Computed values

We ran r²SCAN on CuIrMoW (space group Pmm2) (at p = 20 GPa) and found that its atomic volume is 13.5 Å^3/atom.
When PdFe5 (space group P-3m1) is calculated with GGA-PBEsol, the atomic volume is 12.1 Å^3/atom.
We ran PET-OMat-S (machine-learned potential) on ordered Hf0.25Zr0.75TiGe (space group Amm2) ((010) biaxial strain, ε = -2.4%) and found that its atomic volume is 17.4 Å^3/atom.
When Ga2ZnCu2S5 (space group Cm) ((010) biaxial strain, ε = +1.2%) is calculated with GGA-PBEsol, the atomic volume is 18.8 Å^3/atom.
We ran PET-OMat-S (machine-learned potential) on Ni4Pt2PdFe (space group P-4m2) and found that its atomic volume is 12.8 Å^3/atom.
We ran r²SCAN on orthorhombic Bi2Se3 (space group Pnma) (-0.75% [010] uniaxial strain) and found that its atomic volume is 29.6 Å^3/atom. In the lab, unstrained Bi2Se3 (Pnma) shows a volume of 28.11 Å³/atom (diffraction).
When GeAs2Te4 (space group R-3m) ((0001) biaxial strain, ε = -1%) is calculated with rev-vdW-DF2, the atomic volume is 27.6 Å^3/atom.
We ran PET-OMAD-S+D3(BJ) (machine-learned potential) on ordered Mg0.6Cd0.4S0.4Te0.6 (space group Cm) and found that its atomic volume is 28.0 Å^3/atom.
When FeLaMg2Ba (space group P4/mmm) ((001) biaxial strain, ε = +2%) is calculated with TM, the atomic volume is 28.5 Å^3/atom.
When Cd2Pb3S5 (space group I4/mmm) ((100) biaxial strain, ε = +1.5%) is calculated with r²SCAN+rVV10, the atomic volume is 24.3 Å^3/atom.
We ran MACE-MPA-0 (machine-learned potential) on RuY2LiO6 (space group P21/c) and found that its atomic volume is 11.6 Å^3/atom.
We ran GGA-PBEsol on BaCa2GaO4F (space group I4/mcm) (-1% biaxial strain in the (001) plane) and found that its atomic volume is 13.2 Å^3/atom.
When ordered Hf2.5Zr0.5ZnO (space group Amm2) is calculated with HSE, the atomic volume is 16.4 Å^3/atom.
When ordered Cd0.4Hg0.6S0.6Se0.4 (space group Imm2) is calculated with GGA-PBEsol, the atomic volume is 26.6 Å^3/atom.
We ran EAM (force field) on Au2Cu2Ni5 (space group Immm) ((001) biaxial strain, ε = -2%) and found that its atomic volume is 12.2 Å^3/atom.
When C14H12N2O4 (space group P-1) (at 3 GPa) is calculated with LDA, the atomic volume is 7.5 Å^3/atom. When C14H12N2O4 (P-1) at ambient pressure is measured, the volume is 9.71 Å³/atom (173 K, diffraction).
When Pb2RbF5 (space group I4/mmm) is calculated with vdW-DF3-opt2, the atomic volume is 18.4 Å^3/atom.
We ran PBEsol+D3 on LaSb (space group P4/mmm) and found that its atomic volume is 28.1 Å^3/atom. When LaSb (Fm-3m) is measured, the volume is 34.35 Å³/atom (diffraction).
We ran GGA-PBEsol on Cd2HgZnTe4 (space group Pm) and found that its atomic volume is 32.7 Å^3/atom.
When C5H11NO2 (space group P21/c) (at p = 4 GPa) is calculated with HSE06+D3(BJ), the atomic volume is 6.9 Å^3/atom. In experiments on C5H11NO2 (P21/c) at ambient pressure, the volume is 8.79 Å³/atom (100 K, diffraction).
We ran r²SCAN+D3(BJ) on SrBa2Cl6 (space group P-62m) and found that its atomic volume is 27.4 Å^3/atom.
We ran r²SCAN on Np (space group P4/nmm) and found that its atomic volume is 18.1 Å^3/atom. In the lab, Np (Pnma) shows a volume of 19.22 Å³/atom (diffraction).
We ran r²SCAN on SrCaNi2O4 (space group I4/mmm) and found that its atomic volume is 12.2 Å^3/atom.
When ZrSi2 (space group P6422) is calculated with MS0, the atomic volume is 16.6 Å^3/atom. Experiment gives ZrSi2 (Cmcm) a volume of 16.71 Å³/atom (diffraction).
We ran MACE-MPA-0 (machine-learned potential) on ordered Hg0.25Mg0.75S0.75Te0.25 (space group P3m1) and found that its atomic volume is 26.9 Å^3/atom.
We ran GGA-PBEsol on AlZrGe (space group Cmcm) and found that its atomic volume is 17.9 Å^3/atom.
When ScZr2Ag3Al3 (space group Amm2) is calculated with HISS+SOC, the atomic volume is 18.7 Å^3/atom.
When NbTa4CrB6 (space group P2/m) is calculated with HISS, the atomic volume is 11.4 Å^3/atom.
When ilmenite SnCdO3 is calculated with PET-OMAD-S+D3(BJ) (machine-learned potential), the atomic volume is 12.8 Å^3/atom.
When PdNiY2As2 (space group Pmc21) (+1.6% [010] uniaxial strain) is calculated with r²SCAN, the atomic volume is 19.2 Å^3/atom.
We ran rMS-RPBEl on VTi3N4 (space group Cmmm) ((001) biaxial strain, ε = -2.25%) and found that its atomic volume is 9.1 Å^3/atom.
We ran GGA-PBEsol on SnNb (space group R-3m) and found that its atomic volume is 19.6 Å^3/atom.